DFT results

r2SCAN+rVV10 run on Ba4PdPtI2 (P2/m) finished: volume = 38.5 Å³/atom
r2SCAN run on La2Al3Ge2 (C2/m) finished: volume = 22.4 Å³/atom
r2SCAN run on TiVRhIn (F-43m) finished: volume = 16.0 Å³/atom
r2SCAN run on Ti4ZnSbN2 (P-6m2) finished: volume = 13.8 Å³/atom
r2SCAN+U run on perovskite thulium nickelate (Pnma) finished: volume = 10.3 Å³/atom [experiment: TmNiO3 (P21/c): volume = 10.44 Å³/atom (diffraction)]
r2SCAN+rVV10 run on C38H34Br2P2Pd (P-1) finished: volume = 10.3 Å³/atom
r2SCAN+rVV10 run on TaSe2 (P-1) finished: volume = 22.2 Å³/atom [experiment: TaSe2 (P63/mmc): volume = 21.58 Å³/atom (diffraction)]
r2SCAN run on Y2Rh3IrSi4 (P-4m2) finished: volume = 16.3 Å³/atom